Calculated properties

## Rh2PtSn (P4/mmm)
DFT-LDA results
remark: doubtful: it includes the strain energy of another functional's geometry
formation energy per atom: -0.31 eV per atom

## Tl$_{2}$GeS (I$\bar{4}$2d, No. 122)
PET-MAD-S 1.6 (machine-learned potential) results
formation energy per atom: 0.03 eV per atom

## Ba$_{5}$P$_{4}$ (barium phosphide) (Cmce, No. 64)
r2SCAN+rVV10 results
formation energy per atom: -1.29 eV per atom

## intermetallic YHfPt$_{4}$Zn$_{2}$ (P$\bar{6}$m2, No. 187)
BEEF-vdW results
formation energy per atom: -0.89 eV per atom

## InSnSe$_{3}$ (indium tin selenide) (P$\bar{3}$1m, No. 162)
rVV10 results
formation energy per atom: -0.34 eV per atom

## Ag2InAlSe4 (I-4)
r2SCAN meta-GGA results
formation energy per atom: -0.64 eV per atom

## FeAl (Pm-3m)
SevenNet-0 (machine-learned potential) results
formation energy per atom: -0.37 eV per atom
lab value: formation enthalpy -50 kJ/mol (thermochemical measurement)

## GaS (gallium monosulfide) (R$\bar{3}$m, No. 166)
rev-vdW-DF2 results
formation energy per atom: -0.73 eV per atom
lab value: GaS (hexagonal, P63/mmc): formation enthalpy -209.2 kJ/mol (298 K)

## intermetallic HfTiZr$_{6}$Pd$_{4}$ (I4mm, No. 107)
HSE06 hybrid DFT results
formation energy per atom: -0.55 eV per atom

## SnCdCu$_{2}$SSe$_{3}$ (Cm, No. 8)
r2SCAN+D3(BJ) results
remark: doubtful: it includes the strain energy of another functional's geometry
formation energy per atom: -0.46 eV per atom

## Cu$_{3}$SbTe$_{4}$ (P$\bar{4}$3m, No. 215)
HSE06 hybrid DFT results
formation energy per atom: -0.15 eV per atom

## AlGa$_{2}$InAsSb$_{3}$ (Cm, No. 8)
HSE06 hybrid DFT results
formation energy per atom: -0.30 eV per atom

## Au2 Se1 Sn1 Te3 Zn1 (Cm, no. 8)
r2SCAN meta-GGA results
formation energy per atom: -0.20 eV per atom

## intermetallic Hf$_{5}$TiMo$_{2}$Ga$_{4}$ (Cm, No. 8)
DFT (PBEsol) results
formation energy per atom: -0.42 eV per atom

## Hf2ZrVN4 (P3m1)
HSE06 hybrid DFT results
remark: doubtful: it includes the strain energy of another functional's geometry
formation energy per atom: -1.47 eV per atom

## Ti4Ni4In2SbP (I-4)
DFT (PBEsol) results
formation energy per atom: -0.56 eV per atom